DFT results

## Mg2Au4Se5S3 [P1]
PBEsol0 results
computed band gap: 1.63 eV

## KZrF5 [Immm], -1% biaxial strain in the (001) plane
GGA-PBEsol results
mean atomic volume: 19.9 A^3/atom
experiment: unstrained KZrF5 (P-1): volume 13.64 Å³/atom (293 K, diffraction)

## Ba₃Sr [P4/mmm]
DFT-LDA results
ΔEf: 0.00 eV/atom

## CaBi₂S₃O [Cm]
HSE results
mean atomic volume: 25.1 A^3/atom

## SrTa2O6 [P4/mmm]
GGA-PBEsol results
Hill-averaged shear modulus GH: 97.72 GPa
VRH Young's modulus: 254.2 GPa
c11: 450.6 GPa
c12: 62.56 GPa
c13: 111.2 GPa

## NaGeP [R3m]
GGA-PBEsol results
Debye temperature ΘD from the average sound velocity: 346.0 K

## Sc₂CoIn [P4/mmm], -0.5% biaxial strain in the (100) plane
GGA-PBEsol results
net magnetization: 0.16 Bohr magnetons per atom

## LaNiGa5 [P4/mmm]
GAM results
DOS within ~0.2 eV of EF: 0.479 states/eV per atom

## CoIrGe2 [Pmn21]
r²SCAN+SOC results
DOS within ~0.2 eV of EF: 0.706 states/eV per atom

## Cu₂SnS₃ [Cc], -0.5% uniaxial strain along [001]
GGA-PBEsol results
mean atomic volume: 19.5 A^3/atom
experiment: unstrained Cu2SnS3 (Cc): volume 20.11 Å³/atom (diffraction)

## MgGaAlO₄ [R3m]
vdW-DF-cx results
computed band gap: 2.84 eV

## Nb₂VZn [P4/mmm]
MACE-MPA-0 (machine-learned potential) results
lowest Γ-point phonon frequency excluding acoustic modes (imaginary reported as negative): 83.70 1/cm

## Ti3W5 [Im-3m]
vdW-DF2 results
lowest Γ-point phonon frequency excluding acoustic modes (imaginary reported as negative): 102.7 1/cm

## Cs2FeCdC6N6 [Fm-3m], at 2 GPa
M11 results
computed smallest valence-to-conduction band gap at the same k-point: 10.39 eV

## RbNaAuAs [Ama2]
PET-OMAD-S (machine-learned potential) results
remark: without LO-TO splitting
highest Γ-point phonon frequency: 217 1/cm

## BSi₂P [I-42d], at 2 GPa
r²SCAN results
mean atomic volume: 15.0 A^3/atom

## AuIrS₂ [R-3m]
PET-OMAD-S+D3(BJ) (machine-learned potential) results
lowest Γ-point phonon frequency excluding acoustic modes (imaginary reported as negative): 87.84 1/cm

## Hf₄Au₄InGa₃ [P-43m]
DFT-LDA results
computed band gap: 0.53 eV

## MnGaGe [Fmmm]
OFR2 results
remark: doubtful: the result may owe much to the strain of another method's geometry
net magnetization: 0.77 Bohr magnetons per atom
experiment: MnGaGe (Cu2Sb type, P4/nmm): saturation moment per atom 0.553 μB

## In₂BP₃ [I-4m2]
DFT-LDA results
ΔEf: 0.03 eV/atom

## GaAl₂N₃ [Imm2], -0.75% uniaxial strain along [001]
GGA-PBEsol results
mean atomic volume: 10.7 A^3/atom

## Ir₂SnGeSe₈ [P-1]
PET-OMat-S (machine-learned potential) results
remark: doubtful: it includes the strain energy of another functional's geometry
ΔE_mix vs. C2/m IrSnSe₄ and C2/m IrGeSe₄: 4.700 meV/atom

## RbNaMg2P2 [P4mm]
BEEF-vdW results
remark: without LO-TO splitting
highest Γ-point phonon frequency: 345 1/cm

## ScSnIO6 [P312], -1.2% biaxial strain in the (0001) plane
GGA-PBEsol results
lowest Γ-point phonon frequency excluding acoustic modes (imaginary reported as negative): 74.55 1/cm

## rock-salt BN
AFQMC results
bulk modulus B: 414 GPa
experiment: BN (F-43m): bulk modulus 377 GPa (synchrotron powder diffraction in a diamond anvil cell to 66 GPa)

## AuPd [Pmmn], on the lattice of AuCu
HSE results
computed band gap: 0.00 eV

## Pb₃CdSSe₃ [Imm2], +1% biaxial strain in the (001) plane
r²SCAN+rVV10 results
longest center-to-vertex distance in the Pb coordination polyhedron: 3.064 angstrom
perpendicular strain ε⊥ along the (001) normal: -0.508 %

## Al₆Si₅ [R-3c], -2.4% biaxial strain in the (0001) plane, other dimensions held
HSE results
computed smallest valence-to-conduction band gap at the same k-point: 1.376 eV
strain energy: 14.05 meV/atom
direction-averaged in-plane stress σip (positive for tension): -5.120 GPa

## AgGaSe₂ [P-4m2]
HSE results
remark: doubtful: it includes the strain energy of another functional's geometry
ΔE relative to I-42d: 33.78 meV/atom

## K₃H₂F [I4/mmm]
HSE06+BSE results
exciton binding energy (lowest direct state): 1.298 eV
spectral position of the lowest-energy bright exciton: 3.850 eV
refractive index at 589 nm including excitonic effects: 1.818

## Ca₂CrSbO₆ [C2/m]
r²SCAN results
remark: without LO-TO splitting
highest Γ-point phonon frequency: 776 1/cm

## In3AlO6 [P-6m2], -0.8% uniaxial strain along [11-20]
GGA-PBEsol results
mean atomic volume: 12.1 A^3/atom